GW (G0W0 from PBE) predicts that cubic zirconia [Fm-3m, cubic] has a calculated bandgap energy of 4.66 eV. In the lab, it shows a band gap of 5.8 eV (cubic fluorite, indirect). DFT (PBEsol) predicts that RuCo3GeSi3 [R3, rhombohedral] (ε_biax = +0.75% in the (0001) plane) (remark: doubtful) has an average in-plane stress (tensile positive) of 2.701 GPa. DFT (PBE) gives Al2Cu [P-3m1, trigonal] (ε_biax = +1.5% in the (11-20) plane) a DOS within ~0.2 eV of EF of 0.245 states/eV per atom, an avg. Fermi velocity vF of 10.28 10⁵ m/s, an E_strained − E_unstrained of 3.765 meV per atom and an average in-plane stress (tensile positive) of 2.669 GPa. CHGNet 0.3.0 (machine-learned potential) predicts that germanium telluride (GeTe) [F-43m, cubic] has an atomic volume of 36.6 Å³ per atom. Experiment gives GeTe (Fm-3m) a volume of 26.81 Å³/atom (diffraction).